First-principles data

PBEsol predicts that Ge1 Ni3 Pd1 Si3 (Pm, monoclinic) has a V/N of 12.8 Å³/atom.

PBEsol gives ordered Al₀.₅Ga₁.₅NP (P3m1, trigonal) ((0001)-plane biaxial strain: +0.8%) a V/N of 15.7 Å³/atom.

As measured, unstrained CaSO4 (Cmcm) has a volume of 12.73 Å³/atom (diffraction). LDA predicts that anhydrite (CaSO₄) (uniaxial [100] strain of -1.6%) has a V/N of 12.1 Å³/atom.

PBE gives PbTi2SnO6 (P4/mmm) a V/N of 12.4 Å³/atom.

PBEsol gives In1 N3 Y2 (P3̄m1, trigonal) (pressure: 10 GPa) a V/N of 13.0 Å³/atom.

PBEsol predicts that Cr1 Ta1 Te4 (Cmmm, orthorhombic) has a V/N of 26.7 Å³/atom.

PBEsol gives Cs1 F6 Rb2 Sc1 (I4/m, tetragonal) ((110)-plane biaxial strain: +1.2%) a V/N of 20.5 Å³/atom.

In the lab, unstrained VNi2 (Immm) shows a volume of 11.57 Å³/atom (diffraction). MEAM (force field) gives MoPt2-type VNi₂ (uniaxial [100] strain of +2%) a V/N of 12.2 Å³/atom.

r²SCAN predicts that Ca1 Cu1 P1 (P6₃/mmc, hexagonal) ((0001)-plane biaxial strain: +0.5%) has a V/N of 18.5 Å³/atom.

PBEsol predicts that InAl3As4 (Amm2) has a V/N of 24.1 Å³/atom.

PBEsol gives W2MoSi6 (C2/m) a V/N of 13.3 Å³/atom.

PBEsol gives CoIrNi2Si8 (R-3m) a V/N of 13.4 Å³/atom.

GFN1-xTB (tight binding) predicts that ordered AlAs₀.₇₅Sb₀.₂₅ (Cm, monoclinic) has a V/N of 22.5 Å³/atom.

Measurements on As2 S3 (P21/c) find a volume of 23.38 Å³/atom (diffraction). LDA gives As2 S3 (R3̄m, rhombohedral) a V/N of 19.1 Å³/atom.

Stillinger-Weber (force field) predicts that ordered Hg₀.₅Zn₀.₅S₀.₅Te₀.₅ (R3m, rhombohedral) has a V/N of 26.0 Å³/atom.

LDA predicts that Mo1 Pt5 (Cm, monoclinic) ((001)-plane biaxial strain: +3%) has a V/N of 15.1 Å³/atom.